{"compound": "silver indium gallium telluride Ag2InGaTe4", "space_group": "Ama2, orthorhombic", "method": "DFT (PBE)", "lattice parameter a [Å]": 9.145, "b-axis length [Å]": 9.117, "unit-cell parameter c [Å]": 12.91, "density [g/cm³]": 5.617, "mean nearest-neighbour distance [Å]": 2.728, "shortest Te–X distance (X in the first shell) [Å]": 2.689}
{"compound": "SiO2", "space_group": "Ima2, orthorhombic", "system": "-3.6% (001) biaxial strain", "method": "DFT (PBEsol)", "lattice parameter a [Å]": 9.474, "b-axis length [Å]": 8.328, "unit-cell parameter c [Å]": 5.140, "density [g/cm³]": 1.968, "mean nearest-neighbour distance [Å]": 1.611, "shortest O–X distance (X in the first shell) [Å]": 1.602, "lab value": "unstrained SiO2 (phase not stated): density = 2.65 g/cm³ (crystalline)"}
{"compound": "Cs2FeCdC6N6", "space_group": "Fm-3m, cubic", "method": "DFT (PBE)", "lattice parameter a [Å]": 10.81, "density [g/cm³]": 3.101, "mean nearest-neighbour distance [Å]": 1.629, "shortest Cs–X distance (X in the first shell) [Å]": 3.840, "distance from Cs to its farthest first-shell neighbor [Å]": 3.910}
{"compound": "lutetium gallium oxide LuGaO3", "space_group": "P63/mmc, hexagonal", "system": "+1% (0001) biaxial strain", "method": "DFT (PBEsol)", "lattice parameter a [Å]": 3.452, "unit-cell parameter c [Å]": 11.43, "density [g/cm³]": 8.242, "mean nearest-neighbour distance [Å]": 1.978, "shortest O–X distance (X in the first shell) [Å]": 1.895, "distance from O to its farthest first-shell neighbor [Å]": 1.993, "lab value": "unstrained LuGaO3 (phase not stated): density = 8.8 g/cm³"}
{"compound": "vanadium iron silver oxide V7FeAg4O16", "space_group": "Pm, monoclinic", "method": "PBE+U", "lattice parameter a [Å]": 9.366, "b-axis length [Å]": 3.049, "unit-cell parameter c [Å]": 10.91, "β angle of the conventional unit cell [°]": 90.10}
{"compound": "zinc germanide Zn5Ge", "space_group": "R32, rhombohedral", "system": "+2.25% (0001) biaxial strain", "method": "DFT (PBE)", "lattice parameter a [Å]": 4.593, "unit-cell parameter c [Å]": 16.66, "density [g/cm³]": 6.540, "mean nearest-neighbour distance [Å]": 2.659, "shortest Ge–X distance (X in the first shell) [Å]": 2.700, "distance from Ge to its farthest first-shell neighbor [Å]": 2.700}
{"compound": "lead aluminum tantalum oxide Pb2AlTaO6", "space_group": "P4/mmm, tetragonal", "method": "DFT (PBE)", "lattice parameter a [Å]": 3.986, "unit-cell parameter c [Å]": 7.907, "density [g/cm³]": 9.492, "mean nearest-neighbour distance [Å]": 2.107, "shortest Pb–X distance (X in the first shell) [Å]": 2.625, "distance from Pb to its farthest first-shell neighbor [Å]": 3.002}
{"compound": "iridium platinum nickel silicide IrPt3Ni4Si8", "space_group": "Pm, monoclinic", "system": "ε_[100] = -0.8%, uniaxial", "method": "DFT (PBEsol)", "lattice parameter a [Å]": 7.765, "b-axis length [Å]": 3.504, "unit-cell parameter c [Å]": 7.850, "density [g/cm³]": 9.653, "mean nearest-neighbour distance [Å]": 2.327, "shortest Si–X distance (X in the first shell) [Å]": 2.261}
{"compound": "Hf2N2S", "space_group": "Immm, orthorhombic", "method": "DFT (PBEsol)", "lattice parameter a [Å]": 3.476, "b-axis length [Å]": 4.111, "unit-cell parameter c [Å]": 11.33, "density [g/cm³]": 8.556, "mean nearest-neighbour distance [Å]": 2.213}
{"compound": "NiClI", "space_group": "R3m", "system": "at 2 GPa", "method": "PBE+D3(BJ)", "lattice parameter a [Å]": 3.654, "unit-cell parameter c [Å]": 17.36, "density [g/cm³]": 5.486, "mean nearest-neighbour distance [Å]": 2.509, "shortest I–X distance (X in the first shell) [Å]": 2.632, "distance from I to its farthest first-shell neighbor [Å]": 2.632}
{"compound": "lead tin titanium oxide Pb3SnTi2O9", "space_group": "Pmm2, orthorhombic", "method": "DFT (PBE)", "lattice parameter a [Å]": 3.866, "b-axis length [Å]": 11.59, "unit-cell parameter c [Å]": 4.892, "density [g/cm³]": 7.424, "mean nearest-neighbour distance [Å]": 2.025, "shortest Pb–X distance (X in the first shell) [Å]": 2.478}
{"compound": "HfZrO4", "space_group": "R-3m", "system": "at 8 GPa", "method": "DFT (PBEsol)", "lattice parameter a [Å]": 3.537, "unit-cell parameter c [Å]": 17.33, "density [g/cm³]": 8.850, "mean nearest-neighbour distance [Å]": 2.162, "shortest O–X distance (X in the first shell) [Å]": 2.158, "distance from O to its farthest first-shell neighbor [Å]": 2.175}
{"compound": "zirconium oxide ZrO2", "space_group": "Pca21, orthorhombic", "method": "DFT (PBEsol)", "lattice parameter a [Å]": 5.258, "b-axis length [Å]": 5.054, "unit-cell parameter c [Å]": 5.074, "density [g/cm³]": 6.070, "mean nearest-neighbour distance [Å]": 2.068, "minimum Zr–neighbor distance d_min [Å]": 2.037, "lab value": "a = 5.26, b = 5.068, c = 5.077 Å (diffraction, on the paper's own axes); ZrO2 (phase not stated): density = 6.1 g/cm³ (ceramic, approximate value)"}
{"compound": "YScSi2O7", "space_group": "C2, monoclinic", "method": "DFT (PBEsol)", "lattice parameter a [Å]": 6.694, "b-axis length [Å]": 8.669, "unit-cell parameter c [Å]": 4.703, "density [g/cm³]": 3.753, "mean nearest-neighbour distance [Å]": 1.736, "β angle of the conventional unit cell [°]": 101.6}
{"compound": "lead tin selenide Pb4SnSe5", "space_group": "I4/mmm, tetragonal", "method": "DFT (PBE)", "lattice parameter a [Å]": 4.376, "unit-cell parameter c [Å]": 30.95, "density [g/cm³]": 7.522, "mean nearest-neighbour distance [Å]": 3.071, "shortest Se–X distance (X in the first shell) [Å]": 3.036, "distance from Se to its farthest first-shell neighbor [Å]": 3.142}
{"compound": "tetragonal BaTiO3", "method": "DFT (PBE)", "lattice parameter a [Å]": 3.991, "density [g/cm³]": 5.813, "mean nearest-neighbour distance [Å]": 2.092, "shortest O–X distance (X in the first shell) [Å]": 1.823, "distance from O to its farthest first-shell neighbor [Å]": 2.005, "lab value": "a = 3.992 Å (perovskite), density = 6.01 g/cm³ (ceramic, sintered, made by direct writing, near full density)"}
{"compound": "Al3NPAs", "space_group": "P3m1, trigonal", "system": "+1% (0001) biaxial strain", "method": "DFT (PBEsol)", "lattice parameter a [Å]": 3.697, "unit-cell parameter c [Å]": 9.062, "density [g/cm³]": 3.109, "mean nearest-neighbour distance [Å]": 2.160, "shortest As–X distance (X in the first shell) [Å]": 2.370, "distance from As to its farthest first-shell neighbor [Å]": 2.436}
{"compound": "Sn3GeSi2N8", "space_group": "Pm, monoclinic", "method": "DFT (PBE)", "lattice parameter a [Å]": 8.333, "b-axis length [Å]": 3.207, "unit-cell parameter c [Å]": 8.391, "density [g/cm³]": 5.054, "mean nearest-neighbour distance [Å]": 1.853, "β angle of the conventional unit cell [°]": 119.0}
{"compound": "ordered MoS0.5Se1.5", "system": "2D sheet, uniaxial strain εyy = -1%, y in-plane and ⊥ shortest lattice vector", "method": "DFT (PBEsol)", "lattice parameter a [Å]": 3.242, "b-axis length [Å]": 5.542, "mean nearest-neighbour distance [Å]": 2.447, "thickness between the outermost atoms [Å]": 3.387, "shortest Se–X distance (X in the first shell) [Å]": 2.504, "distance from Se to its farthest first-shell neighbor [Å]": 2.518}
{"compound": "CoPtAl2", "space_group": "P4/mmm", "system": "+2% biaxial strain in the (001) plane", "method": "DFT (PBE)", "lattice parameter a [Å]": 3.062, "unit-cell parameter c [Å]": 5.770, "density [g/cm³]": 9.452, "mean nearest-neighbour distance [Å]": 2.573, "shortest Co–X distance (X in the first shell) [Å]": 2.542, "distance from Co to its farthest first-shell neighbor [Å]": 2.542}
{"compound": "Al2NP", "space_group": "P3m1, trigonal", "system": "at a pressure of 10 GPa", "method": "DFT-LDA", "lattice parameter a [Å]": 3.346, "unit-cell parameter c [Å]": 5.628, "density [g/cm³]": 3.010, "mean nearest-neighbour distance [Å]": 1.973, "shortest P–X distance (X in the first shell) [Å]": 2.193, "distance from P to its farthest first-shell neighbor [Å]": 2.287}
{"compound": "titanium tin sulfide TiSn3S8", "space_group": "R-3m, rhombohedral", "method": "DFT (PBE)", "lattice parameter a [Å]": 7.462, "unit-cell parameter c [Å]": 17.55, "density [g/cm³]": 3.888, "mean nearest-neighbour distance [Å]": 2.526}
{"compound": "platinum thallium silicide Pt5TlSi", "space_group": "P4/mmm, tetragonal", "system": "+1.5% (001) biaxial strain", "method": "DFT (PBEsol)", "lattice parameter a [Å]": 4.018, "unit-cell parameter c [Å]": 7.035, "density [g/cm³]": 17.66, "mean nearest-neighbour distance [Å]": 2.568, "shortest Si–X distance (X in the first shell) [Å]": 2.459, "distance from Si to its farthest first-shell neighbor [Å]": 2.459}
{"compound": "gold iron fluoride AuFeF4", "space_group": "I4/mcm, tetragonal", "method": "PBE+U", "lattice parameter a [Å]": 4.919, "unit-cell parameter c [Å]": 12.43}
{"compound": "intermetallic Y6Co2Sn", "space_group": "Immm, orthorhombic", "method": "DFT (PBE)", "lattice parameter a [Å]": 9.448, "b-axis length [Å]": 9.695, "unit-cell parameter c [Å]": 9.950}
{"compound": "intermetallic PrNiSn3", "space_group": "Cmcm, orthorhombic", "method": "DFT (PBE)", "lattice parameter a [Å]": 6.484, "b-axis length [Å]": 11.24, "unit-cell parameter c [Å]": 6.711}
{"compound": "tungsten molybdenum nitride WMo2N3", "space_group": "Cmc21, orthorhombic", "system": "at a pressure of 7.5 GPa", "method": "r2SCAN meta-GGA", "lattice parameter a [Å]": 2.824, "b-axis length [Å]": 14.71, "unit-cell parameter c [Å]": 5.693, "density [g/cm³]": 11.74, "mean nearest-neighbour distance [Å]": 2.154, "shortest N–X distance (X in the first shell) [Å]": 2.142}
{"compound": "hafnium selenide HfSe2", "system": "2D sheet", "method": "DFT-LDA", "lattice parameter a [Å]": 3.679, "mean nearest-neighbour distance [Å]": 2.636, "thickness between the outermost atoms [Å]": 3.121, "shortest Se–X distance (X in the first shell) [Å]": 2.636, "distance from Se to its farthest first-shell neighbor [Å]": 2.636}
{"compound": "barium magnesium iridium oxide Ba2MgIrO6", "space_group": "Fm-3m, cubic", "system": "at a pressure of 20 GPa", "method": "DFT (PBE)", "remark": "not the ground state", "lattice parameter a [Å]": 7.841, "density [g/cm³]": 8.090, "mean nearest-neighbour distance [Å]": 2.101, "shortest O–X distance (X in the first shell) [Å]": 1.924, "distance from O to its farthest first-shell neighbor [Å]": 1.996, "ΔV/V [%]": -11.79}
{"compound": "AlB3N4", "space_group": "Pmm2, orthorhombic", "system": "at a pressure of 4 GPa", "method": "PBE+D3(BJ)", "lattice parameter a [Å]": 2.628, "b-axis length [Å]": 5.909, "unit-cell parameter c [Å]": 4.693, "density [g/cm³]": 2.630, "mean nearest-neighbour distance [Å]": 1.494, "shortest Al–X distance (X in the first shell) [Å]": 1.657}
{"compound": "tin bromide SnBr2", "space_group": "Pnma, orthorhombic", "method": "rev-vdW-DF2", "lattice parameter a [Å]": 8.470, "b-axis length [Å]": 4.200, "unit-cell parameter c [Å]": 10.45, "density [g/cm³]": 4.976, "mean nearest-neighbour distance [Å]": 2.869, "shortest Br–X distance (X in the first shell) [Å]": 2.845, "lab value": "a = 8.394, b = 4.237, c = 10.525 Å (X-ray powder diffraction, on the paper's own axes), density = 4.92 g/cm³"}
{"compound": "ordered Ge1.5Si1.5N4", "space_group": "Cc, monoclinic", "system": "+2% (001) biaxial strain", "method": "DFT (PBEsol)", "lattice parameter a [Å]": 8.173, "b-axis length [Å]": 14.15, "unit-cell parameter c [Å]": 5.710, "density [g/cm³]": 4.167, "mean nearest-neighbour distance [Å]": 1.774, "shortest N–X distance (X in the first shell) [Å]": 1.738}